First-principles data

Q: What does r2SCAN+rVV10 give for GdSiI [P-3m1]?
A: The mass per unit volume is 6.22 g/cm3, the E_compound − E_competing phases is -32 meV per atom, the E_coh per atom is 4.68 eV atom⁻¹ and the DOS at the Fermi level is 0.26 per eV per atom.

Task: estimate the DFT (r2SCAN) result for Ti₂NbBi [P4/mmm].
Answer: atomic volume 19 Å³ per atom

Task: estimate the r2SCANh result for Tl3BSe3 [P21/m].
Answer: net magnetic moment μ 0.0 μ_B/atom

Task: estimate the RPBE result for In₂BiSe (100) [I4₁/amd] (remark: relaxed again to a volume 10% larger than its try's).
Answer: RPBE adsorption energy of OH 0.29 eV

Task: estimate the hybrid DFT (HSE06) result for tetragonal double perovskite Sr₂CdWO₆ [I4/m].
Answer: atomic volume 14 Å³ per atom

Q: What does r2SCAN+rVV10 give for Hg₇Cd₈OsTe₈Se₈ [P1]?
A: The formation enthalpy is -0.3 eV atom⁻¹.

Task: estimate the DFT (r2SCAN) result for Dy13Tl2 [P-1] (remark: 4f moments left out; the magnetic order is undecided).
Answer: maximum local magnetic moment 0.18 Bohr magnetons, saturation magnetization 0.00 T, Fermi-level spin polarization magnitude 0.00 % and energy gain of the FM state over the most stable alternative spin configuration -2 meV per magnetic atom

Task: estimate the DFT (r2SCAN) result for Hf₃NiN [Cmcm].
Answer: mass per unit volume 13.06 g/cm3, E_compound − E_competing phases -42 meV per atom, E_coh per atom 6.79 eV atom⁻¹ and DOS at the Fermi level 0.41 per eV per atom

Q: What does hybrid DFT (HSE06) give for Ruddlesden-Popper Sr₂TiO₄?
A: The calculated minimum direct band gap is 3.76 eV, the calculated band gap with SOC is 3.57 eV, the mass per unit volume is 5.05 g/cm3 and the E_compound − E_competing phases is -11 meV per atom.
When it is measured, the band gap is 3.25 eV (powder, photoelectrochemical photocurrent spectrum) and the density is 4.7 g/cm³.

Task: estimate the hybrid DFT (HSE06) result for MgCd2S3 [Cmc21].
Answer: HSE06 bulk modulus 59 GPa, HSE06 shear modulus G 19 GPa and HSE06 Young's modulus 52 GPa

Task: estimate the r2SCAN+rVV10 result for defect chalcopyrite ZnAl₂Te₄ (101).
Answer: surface energy 0.6 J m-2

Q: What does band alignment in G0W0 (on r2SCAN's bands) give for chalcopyrite AgAlSe₂ (101)?
A: The G0W0 ionization potential is 6.86 eV and the E_vac − E_CBM (G_0W_0) is 4.24 eV.

Q: What does DFT (r2SCAN) give for the (112) surface of TaGa3 [I4/mmm]?
A: The work function is 4.4 eV.

Task: estimate the DFT (r2SCAN) result for Sr₃LaV₃O₁₀ [P4/mmm] (remark: the magnetic order is undecided).
Answer: net magnetic moment μ 0.0 μ_B/atom

Task: estimate the DFT (r2SCAN) result for SnTe₅ [P2/m].
Answer: net magnetic moment μ 0.0 μ_B/atom

Q: What does DFT (r2SCAN) give for BiCd₃O₆ [R-3]?
A: The net magnetic moment μ is 0.1 μ_B/atom.